Calculated properties

DFT-PBEsol run on La1 Lu1 O8 V2 in P2/c, no. 13, 2 + 2 superlattice finished: energy of formation = -3.08 eV/atom
DFT-PBEsol run on In2 S1 Se1 in P4/nmm, no. 129, 4 + 4 superlattice (remark: doubtful: the k-mesh, or the interpolation on it, may be too coarse) finished: density of states within about 0.4 eV of the Fermi level = 0.415 states/eV per atom
vdW-DF-C09 run on Hf1 N1 Ti1 Zr1 in Cm, no. 8, 1 + 1 superlattice (remark: doubtful: it includes the strain energy of another functional's geometry) finished: energy of formation = -1.13 eV/atom
vdW-DF3-opt1 run on Bi1 Sb1 Sc3 Te1 in P2/m, no. 10, 1 + 1 superlattice finished: density of states within about 0.4 eV of the Fermi level = 0.477 states/eV per atom
vdW-DF2 run on NbAg in Cmme finished: density of states within about 0.4 eV of the Fermi level = 0.689 states/eV per atom
r2SCAN+SOC run on Ag1 In4 Li1 Sn2 Sr2 in Aem2, no. 39, 2 + 2 superlattice finished: density of states within about 0.4 eV of the Fermi level = 0.221 states/eV per atom
HSEsol run on C1 Nb1 Zr1 in P3̄m1, no. 164, 4 + 4 superlattice finished: calculated band gap = 0.00 eV
MS0 run on Ge1 O4 Si1 in I4̄, no. 82, 3 + 3 superlattice finished: hole mass (harmonic mean over directions) = 4.693 m_e
BEEF-vdW run on Ba2SrMgSe2S2 in Pm, 3 + 3 superlattice (remark: doubtful: it includes the strain energy of another functional's geometry) finished: energy of formation = -1.89 eV/atom
DFT-r2SCAN run on Cr3 Ge2 Mo3 in R32, no. 155, 1 + 1 superlattice finished: density of states within about 0.4 eV of the Fermi level = 0.638 states/eV per atom
rSCAN run on NaCl-type indium(II) selenide finished: energy of formation = -0.54 eV/atom; vs measured: InSe (phase not stated): formation enthalpy = -118 kJ/mol (powder, 298.15 K, uncertainty 13 kJ/mol, auxiliary data not documented, oxygen combustion calorimetry)
DFT-r2SCAN run on La2 N4 V1 W1 in P4/mmm, no. 123, 1 + 1 superlattice finished: calculated band gap = 0.00 eV
DFT-HSE06 run on S1 Se1 Sn1 Zn1 in P3m1, no. 156 finished: calculated band gap = 1.47 eV
DFT-PBEsol run on Ge2 Nd1 Pt2 in I4/mmm, no. 139 finished: energy of formation = -0.82 eV/atom
DFT-r2SCAN run on Al1 In1 Ta1 Zr1 in P4mm, no. 99 finished: lattice constant a = 2.992 Å, lattice constant c = 8.548 Å, density = 8.983 g/cm³, mean distance to the nearest neighbour = 2.899 Å, mean distance from Al to its 12 nearest neighbours = 2.921 Å
DFT-r2SCAN run on Ag2 Al3 Cu1 Mo1 W1 in Pm, no. 6, 2 + 2 superlattice finished: mean distance from W to its 12 nearest neighbours = 2.781 Å, mean distance from Mo to its 12 nearest neighbours = 2.786 Å
DFT (LDA) run on SrSiO3 in Pm-3m finished: median energy of the optical transitions = 11.76 eV
DFT-r2SCAN run on Co1 La1 Sr1 in Cmcm, no. 63 finished: density of states within about 0.4 eV of the Fermi level = 1.246 states/eV per atom
DFT-r2SCAN run on Cu3 Li2 Ni3 in R3̄m, no. 166, 1 + 1 superlattice finished: volume = 11.0 Å³/atom
DFT-r2SCAN run on Y3Ru2Zn in P4/mmm finished: energy of formation = -0.40 eV/atom
DFT-HSE06 run on Cd1 Mg1 Se4 Zn2 in Pmm2, no. 25 finished: mean electron mass = 0.15 m_e
AFQMC run on cubic CaZrO3 in Pm-3m finished: bulk modulus = 169 GPa; vs measured: CaZrO3 (Pnma): bulk modulus = 154 GPa (high-pressure diffraction)
SevenNet-l3i5 (machine-learned potential) run on Cr4 Nb1 V1 in F4̄3m, no. 216, 1 + 1 superlattice finished: energy of formation = -0.03 eV/atom
r2SCAN+SOC run on Ag2 Ge1 Si1 Y2 in P6̄m2, no. 187, 1 + 1 superlattice finished: density of states within about 0.4 eV of the Fermi level = 0.330 states/eV per atom